| formula | space group | method | calculated band gap [eV] | experiment |
|---|---|---|---|---|
| InGaS3 | Cm | r2SCAN+D4 | 1.52 | InGaS3 (P61): band gap 2.73 eV (imaging spectroscopic ellipsometry) |